Simulation summary

HSE06 gives trigonal AsIn₂Sb (space group P3m1) a calculated E_gap of 0.00 eV. In the lab, InAs0.50Sb0.50 (alloy, zinc blende, F-43m) shows a band gap of 0.11 eV (film, 5 K, magneto-infrared transmission).
HSE06@PBE predicts that MgGeO2 (space group P21/m) has a calculated E_gap of 3.34 eV.
r²SCAN+D4 gives rhombohedral Bi₂Te₃ (space group R3̄m) a calculated E_gap of 0.45 eV. In the lab, it shows a band gap of 0.15 eV (tellurobismuthite).
HSE06@PBE gives the (010) face of monoclinic Al₃AsGa₂P₄ (space group Cm) (7.8 Å film) a calculated E_gap of 1.96 eV.
PBEsol predicts that the (100) surface of SiO2 (space group P21) (4.4 Å film) has a calculated E_gap of 5.49 eV. Measurements on bulk SiO2 (phase not stated) find a band gap of 9.0 eV (indirect).
PBE0@PBE gives the (100) surface of HfO2 (space group P42/nmc) (5.4 Å film) a calculated E_gap of 5.02 eV. In the lab, bulk HfO2 (monoclinic, P21/c) shows a band gap of 5.7 eV.
HSE06@PBE predicts that trigonal Al₃InP₄ (space group P3m1) has a calculated E_gap of 2.19 eV.
rSCAN gives tetragonal BaS₃Sr (space group I4₁md) a calculated E_gap of 1.75 eV.
PBEsol predicts that hexagonal CoGe₂IrMn₂ (space group P6̄m2) has a calculated E_gap of 0.00 eV.
r2SCAN gives the (001) face of monoclinic CrF₂ (space group P2₁/c) (9.4 Å film) a calculated E_gap of 0.00 eV.
HSE06@PBE predicts that the (11-20) surface of alpha-GeTe (space group R3m) (12.7 Å film) has a calculated E_gap of 1.03 eV. In the lab, bulk GeTe (R3m) shows an optical gap of 0.5 eV.
PBE gives monoclinic Al₂GaInP₄ (space group Cm) a calculated E_gap of 1.50 eV.
HSEsol gives rocksalt FRb a calculated E_gap of 7.59 eV. As measured, it has an optical gap of 9.5 eV (lowest absorption peak).
r2SCAN predicts that monoclinic Hf₂O₈TiV (space group Cm) has a calculated E_gap of 1.09 eV.
r²SCAN+D3(BJ) predicts that beta-N₄Si₃ (space group P6₃/m) has a calculated E_gap of 5.02 eV. Measurements on N4Si3 (amorphous) find a band gap of 5.0 eV (approximate value).
PBE0 predicts that trigonal HfO₉Pb₃TiZr (space group P3m1) has a calculated E_gap of 4.80 eV.
PBE gives a 2D slab of 2H-Te₂W (3 layers) a calculated E_gap of 0.93 eV. Measurements on Te2W (1T' monolayer, Pmn21) find a band gap of 0.06 eV (monolayer, film, doped, ARPES).
HSE06 predicts that the (112̄0) face of rhombohedral CsH₂Rb (space group R3̄m) (10.7 Å film) has a calculated E_gap of 2.84 eV.
LDA gives a slab cut parallel to the (112̄0) plane of B₂Y (about 10 Å thick, with Zr for the outermost Y) a calculated E_gap of 0.00 eV.
GFN1-xTB (tight binding) gives monoclinic NbS₅Se₃W₃ (space group Pm) (remark: doubtful: it relaxed to a cell whose proportions differ from the given one's by over 8%) a calculated E_gap of 0.00 eV.
PBE gives the (001) face of ClNa (5.6 Å film) a calculated E_gap of 5.02 eV. In the lab, bulk ClNa (ClNa structure, Fm-3m) shows a band gap of 8.6 eV.
PBEsol+D3(BJ) predicts that the (112̄0) face of alpha-AlNaO₂ (7.2 Å film) has a calculated E_gap of 2.93 eV.
r2SCAN predicts that a sheet of PtS2 (space group P-3m1) (5 layers) has a calculated E_gap of 0.44 eV. Experimentally, PtS2 (1T layered, P-3m1) has a band gap of 1.03 eV (few layers, film, 3.8 nm, 77 K, STS).
HSE06@PBE gives a slab cut parallel to the (101̄0) plane of ClLi (about 14 Å thick, with I for the outermost Cl) a calculated E_gap of 4.34 eV.
r2SCAN predicts that cubic Cd₃Te₄Zn (space group P4̄3m) has a calculated E_gap of 1.40 eV.
PBE+D3(BJ) predicts that the (112̄0) face of trigonal AlAs₃Ga₂ (space group P3m1) (10.1 Å film) has a calculated E_gap of 0.74 eV.
PBE gives rhombohedral InN₄Sc₃ (space group R3̄m) a calculated E_gap of 0.67 eV.
PBE predicts that rhombohedral CN₃Zr₄ (space group R3̄m) has a calculated E_gap of 0.00 eV.
vdW-DF-cx predicts that the (110) surface of β-Y2Si2O7 (space group C2/m) (5.4 Å film) has a calculated E_gap of 3.78 eV.
PBE gives the (100) face of orthorhombic LiSbSn (space group Cmc2₁) (8.5 Å film) a calculated E_gap of 0.49 eV.
PBE+D3(BJ) predicts that a 2D slab of rhombohedral Pt₂STe (space group R3m) (1 layer) has a calculated E_gap of 0.00 eV.
PBE+rVV10L gives hexagonal Ge₂Ta (space group P6₂22) a calculated E_gap of 0.00 eV. In the lab, it shows a band gap of 0 eV (C40, a metal, no gap).